GGA-PBEsol gives IrTiSr<sub>2</sub>O<sub>6</sub> (space group I4/m) a DOS near E<sub>F</sub> (about ±0.2 eV) of 0.429 states/eV per atom, a Voigt–Reuss–Hill shear modulus of 88.80 GPa, an aggregate Young's modulus Y (VRH) of 230.8 GPa, a Hill-averaged Poisson ratio of 0.299, a longitudinal sound velocity v<sub>l</sub> (polycrystalline) of 6.624 km s⁻¹ and an aggregate shear-wave velocity V<sub>S</sub> of 3.543 km s⁻¹.
PBE+D3(BJ) gives Cd<sub>2</sub>BaP<sub>2</sub> (space group P-3m1) a computed E<sub>gap</sub> of 0.72 eV. When it is measured, the band gap is 1.46 eV (powder, photoluminescence).
HSE06@PBE gives Ru4GeSi3 (space group R3) (-1% biaxial strain in the (0001) plane) (remark: doubtful: the step to a band edge, which was taken from another method's bands, may not hold here) a computed E<sub>gap</sub> of 0.23 eV.
LAK gives ordered Ga<sub>0.5</sub>Al<sub>0.5</sub>N (space group P3m1) (at the lattice parameters of InAlN<sub>2</sub>) an effective mass of electrons of 0.21 m0.
GGA-PBE gives ordered Au<sub>2</sub>Ge<sub>1.5</sub>Si<sub>1.5</sub> (space group P-6m2) a density of 9.222 g/cm³, a mean distance to the closest neighbouring atom of 2.638 Å, a cell length a of 4.256 Å and a ⟨d<sub>NN</sub>⟩ (Au site, 8-fold coordination) of 2.714 Å.
GGA-PBEsol predicts that CoRu (space group R-3m) (remark: not the ground state; doubtful) has a net magnetic moment μ of 0.44 μB per atom.
SevenNet-0 (machine-learned potential) predicts that ordered Zr<sub>0.5</sub>Ti<sub>0.5</sub>Ge<sub>0.5</sub>Si<sub>1.5</sub> (space group C2) (+2% biaxial strain parallel to (001)) has a volume of 16.3 Å³/atom.
PET-MAD-S 1.6 (machine-learned potential) predicts that ordered Cd<sub>0.5</sub>Zn<sub>0.5</sub>S (space group P3m1) has an energy relative to the R3m phase of -0.03 meV/atom.
GGA-PBE predicts that LiFeP2O7 (space group P21) (-1% uniaxial strain along [001]) (remark: not the ground state) has a max. atomic spin moment m<sub>s</sub> of 4.079 Bohr magnetons, a strain energy per atom of 0.429 meV/atom and a uniaxial stress σ (positive in tension) of -0.981 GPa. In experiments on unstrained LiFeP2O7 (P21), the ordered moment is 4.6 μB (for Fe, at 1.5 K).
LDA gives WTaS<sub>2</sub>Se<sub>2</sub> (space group P3m1) a DOS near E<sub>F</sub> (about ±0.2 eV) of 0.433 states/eV per atom.
r²SCAN gives α-Cr a K<sub>0</sub> of 285 GPa. As measured, Cr (Im-3m) has a bulk modulus of 162.9 GPa (bcc, 300 K).
rSCAN gives Co<sub>6</sub>MgGe<sub>6</sub> (space group P6/mmm) (remark: doubtful: it includes the strain energy of another functional's geometry) a formation enthalpy of -0.12 eV atom⁻¹.
LDA gives GeSi<sub>5</sub> (space group Cm) (-1.2% biaxial strain parallel to (001)) a computed smallest direct gap of 0.334 eV.
GGA-PBE gives NaPO<sub>3</sub> (space group R-3c) a hole effective mass (harmonic mean over directions) of 1.570 m0.
GGA-PBEsol predicts that ordered Sn<sub>0.25</sub>Si<sub>0.75</sub>C (space group P-43m) (under uniaxial strain of +0.5% in the [111] direction) (remark: without LO-TO splitting) has a highest optical phonon frequency at Γ of 779 cm^-1.
PBE+D3(BJ) gives ordered TiS<sub>1.5</sub>Se<sub>0.5</sub> (space group P3m1) a formation enthalpy of -1.21 eV atom⁻¹.
r²SCAN gives ordered Cd<sub>0.2</sub>Hg<sub>0.2</sub>Zn<sub>0.6</sub>S (space group R3m) (-1.6% biaxial strain parallel to (0001)) a computed E<sub>gap</sub> of 1.11 eV.
GGA-PBEsol gives EuTe (space group Fm-3m) a Fermi-surface average of v<sub>F</sub> of 1.568 10⁵ m/s and a max. atomic spin moment m<sub>s</sub> of 6.597 Bohr magnetons. In experiments on it, the ordered moment is 6.94 μB (NaCl type, for Eu, extrapolated to 0 K).
GGA-PBEsol predicts that TiAs (space group P6<sub>3</sub>/mmc) (-1% biaxial strain parallel to (0001)) has a computed E<sub>gap</sub> of 0.00 eV.
GGA-PBEsol gives ZrO2 (space group P42/nmc) (+1.5% uniaxial strain along [110]) a strain energy per atom of 3.192 meV/atom and a uniaxial stress σ (positive in tension) of 6.238 GPa.
PBEsol+SOC predicts that Sb (space group Fm-3m) has a volume of 26.3 Å³/atom. As measured, it has a volume of 24.49 Å³/atom (diffraction).
GGA-PBE predicts that ordered CdScIn<sub>0.5</sub>Ga<sub>0.5</sub>O<sub>4</sub> (space group C2/m) (-3% biaxial strain parallel to (010)) has a cell length a of 10.66 Å, a b-axis lattice constant of 6.602 Å, a unit-cell parameter c of 6.207 Å, a density of 5.770 g/cm³, a mean distance to the closest neighbouring atom of 2.087 Å and a shortest O nearest-neighbour distance of 2.032 Å.
GW (G0W0 from PBEsol) gives wurtzite BeTe (space group P6<sub>3</sub>mc) (+0.75% biaxial strain parallel to (0001)) a computed smallest direct gap of 3.581 eV. In experiments on unstrained BeTe (F-43m), the smallest direct gap is 4.1 eV (298 K).
PBE+D3(BJ) gives SnMoS4 (space group P-6m2) (+3% uniaxial strain along [0001]) a strain averaged over the two transverse directions of -0.087 %.
GGA-PBEsol predicts that a sheet of InSbSTe2 (remark: doubtful) has an ionisation energy of 4.54 eV.
GGA-PBE gives Ga2AlP3 (space group Imm2) (+6.75% shear strain between [001] and [100]) a static dielectric constant ε<sub>0</sub> of 12.2.
SCAN predicts that B2 MnPd has a net magnetic moment μ of 0.00 μB per atom.
rev-vdW-DF2 gives rock-salt GeS a longitudinal sound velocity v<sub>l</sub> (polycrystalline) of 5.472 km s⁻¹, an aggregate shear-wave velocity V<sub>S</sub> of 3.348 km s⁻¹ and a θ<sub>D</sub> from the mean sound velocity of 403.4 K.
GGA-PBEsol predicts that fcc Ta has a density of 16.50 g/cm³, a mean distance to the closest neighbouring atom of 2.953 Å, a cell length a of 4.177 Å and a min. NN distance for Ta of 2.953 Å. When Ta (cubic, Im-3m) is measured, the density is 16.6 g/cm³.
PW91 gives CoCrB<sub>8</sub> (space group C2/m) (remark: doubtful: it includes the strain energy of another functional's geometry) a formation enthalpy of -0.13 eV atom⁻¹.
LDA predicts that ordered Mg<sub>0.4</sub>Cd<sub>0.2</sub>Hg<sub>0.4</sub>Te (space group I-4m2) has a volume of 33.1 Å³/atom.
GGA-PBEsol predicts that Mg<sub>3</sub>SeTe<sub>2</sub> (space group I-4m2) has a volume of 30.8 Å³/atom.